Calculated properties

At the VASP (PBEsol) level, 4H-SiC, doped with 10^19.9 cm⁻³ Al, grown at 1900 °C with anion share 1 shows a log10 of the holes per cm³ of 19.25, a log10 of the compensating charge per cm³ of 15.24 and a supersaturation of -0.497 eV.
According to HSE06+D3, Ca3Al2Si3O12 garnet has a volume of 10.1 Å³/atom. Experiment gives it a volume of 10.38 Å³/atom (diffraction).
According to r²SCAN, Gd3Ni2 intermetallic (C2/m) has a largest atomic moment of 7.25 μB, a magnetisation of 2.33 T, a size of the spin polarisation at Fermi level of 15 % and a lead of parallel spins over the best other order of 11 meV per magnetic atom. In the lab, Gd3Ni2 (C2/m) shows a net moment of 4.2 μB/atom (at 5 K, by magnetisation, on a polycrystal).
At the r²SCAN level, Pd2MnIn intermetallic (Fm-3m) shows a largest atomic moment of 4.22 μB, a magnetisation of 0.80 T and a size of the spin polarisation at Fermi level of 18 %. When Pd2MnIn (Fm-3m) is measured, the ordered moment is 4.3 μB (cubic, for Mn, 4.2 K).
According to VASP (RPBE), Pt3Sn/Ru(0001) under −1% strain at 200 °C has a lowest exchange energy with the second layer of 1.08 eV, a M-CO stretch of atop CO of 482 cm⁻¹, a C-O stretch of atop CO of 2067 cm⁻¹, a desorption temperature of 115 K and a CO coverage of 0.00 ML.
According to r²SCAN, CaAuPb intermetallic (F-43m) has an energy above competing phases of 16 meV/atom and a states at Fermi level of 0.67 per eV per atom.
At the TASK level, KInCl2 (Cmcm) shows a calculated excess of the least direct gap over the band gap in TASK of 0.40 eV.
At the PET-MAD corrected by r²SCAN, by classical dynamics level, sodium hafnium fluoride (Na2HfF6) (P-1) (element: F, temperature: 800, vacancies: 0) (remark: an upper limit, from simulated cells that differ widely) shows a log10 of F's tracer diffusion coefficient (or its upper limit) at 800 K in the perfect crystal, in dynamics under a potential corrected by DFT of -6.01 cm²/s and a log ionic conductivity of F (or its upper limit) at 800 K in the perfect crystal of -0.97 log₁₀ of S/cm.
At the r²SCAN level, rock-salt HfN (Fm-3m) shows a mean surface energy of the equilibrium shape of 1.76 J/m², a share of the equilibrium shape on its main form of face of 69 %, a flatness of the equilibrium shape of 1, an elongation of the equilibrium shape of 1 and a formation energy of a 5 nm particle of -1.702 eV per atom.
At the HSE06 defect energies with mass action level, MoS2 with 30% WS2, doped with 10^20.7 cm⁻³ Ta, grown at 800 °C with anion share 1 and 10^−4 bar of hydrogen, annealed at 675 °C (remark: hydrogen from H2 or its compound with the anion, whichever gives it the lower chemical potential) shows a log10 of the holes per cm³ of 20.70 and a supersaturation of 0.213 eV.
At the r²SCAN level, HfOS (201) (P213) shows a surface energy of 1.14 J/m2.
According to r²SCAN+rVV10, SnSiS4 (001) (C2/m) has a surface energy of 0.14 J/m2.
According to VASP (HSE06), a silicon (111) surface strained by −1.7% with OH groups on two thirds of its sites and hydrogen on the rest has an ionisation potential of 4.74 eV and an electron affinity of 3.74 eV.
At the HSE06, with the vacuum from r²SCAN+rVV10 level, the (13-3) surface of lithium tin sulfide (Li2SnS3) (C2/c) shows an ionisation energy by HSE06 of 6.35 eV and an electron affinity by HSE06 at the most stable face of 4.05 eV.
According to r²SCAN+D4, GeS (P4/nmm) has an energy of formation of -0.05 eV/atom. Measurements on GeS (orthorhombic, Pnma) find a formation enthalpy of -69 kJ/mol, or -0.358 eV/atom.
According to the study of a defect (r²SCAN, against HSE06's band edges, with one trapped carrier's self-interaction removed), the H interstitial (H_i) in spinel CdAl2S4 has a defect's formation energy in mid-gap, under the growth that favours it of 1.76 eV.
At the BEEF-vdW against the same mixture level, actinium copper carbide (AcCuC) (C2/m) (compare: mixture) shows an energy in BEEF-vdW above the mixture of its competing phases of 56 meV per atom.
At the HSE06 level, potassium lithium oxide (KLiO) (P4/nmm) shows a calculated least direct gap of 4.88 eV.
At the r²SCAN+rVV10 level, BiCdO2Cl (R-3m) shows a density of 6.48 g/cm³ and a cohesive energy of 3.42 eV/atom.
According to r²SCAN-D4, Zn-MOF-74 with Mg substituted at 1 of the six metal sites and Cl on the linker rings has a binding of PH3 of 80.1 kJ/mol, a binding of CO2 of 56.8 kJ/mol, a largest sphere that fits of 9.56 Å and a largest sphere that passes of 8.1 Å.
At the r²SCAN level, Zr2Rh2In intermetallic (P4/mbm) shows a density of 8.95 g/cm³, an energy above competing phases of 7 meV/atom, a cohesive energy of 5.72 eV/atom and a states at Fermi level of 0.59 per eV per atom.
According to r²SCAN+D4, CuAlTe2 (Pmc21) has an energy of formation of -0.39 eV/atom.
At the r²SCAN level, BaGe4O9 (P-6c2) shows an energy of formation of -2.08 eV/atom.
According to HSE (33% exact exchange) defect energies in mass action, SnS-based alloy (SnSe fraction: 10%, dopant: Na, doping level: 10^18.55/cm³, growth temp.: 400 °C, anion share: 0.85) has a log10 of the holes per cm³ of 18.70, a log10 of the compensating charge per cm³ of 12.91, a log10 of the solubility per cm³ of 19.47 and a supersaturation of -0.232 eV.
At the optB86b-vdW level, niobium selenide (Nb2Se) (P4/nmm) shows a density of 7.75 g/cm³, an energy above competing phases of 9 meV/atom and a states at Fermi level of 0.66 per eV per atom.
According to DD-RSH-CAM, with the vacuum from r²SCAN+rVV10, the (0001) surface of Hg3UCl12 (P-31m) has an ionisation energy by DD-RSH-CAM of 9.43 eV and an electron affinity by DD-RSH-CAM of 4.76 eV.
At the r²SCAN+rVV10 level, CsBeBN2 (Cm) shows a volume of 14.3 Å³/atom.
According to r²SCAN, Sr-hardystonite (Sr2ZnSi2O7) has a volume of 13.8 Å³/atom.
According to r²SCAN, TmNiBC (P4/nmm) (remark: 4f moments left out) has a net moment of 0.00 μB/atom.
According to r²SCAN, SrThSc2Si2 (P4/nmm) has a density of 5.05 g/cm³, an energy above competing phases of 71 meV/atom, a cohesive energy of 4.77 eV/atom and a states at Fermi level of 0.44 per eV per atom.
According to r²SCAN+rVV10, calcium yttrium copper iodide (CaYCuI6) (P312) has a volume of 36.8 Å³/atom.
According to HSE06, lithium lead sulfide (Li4PbS4) (I-42m) has a calculated least direct gap of 2.75 eV.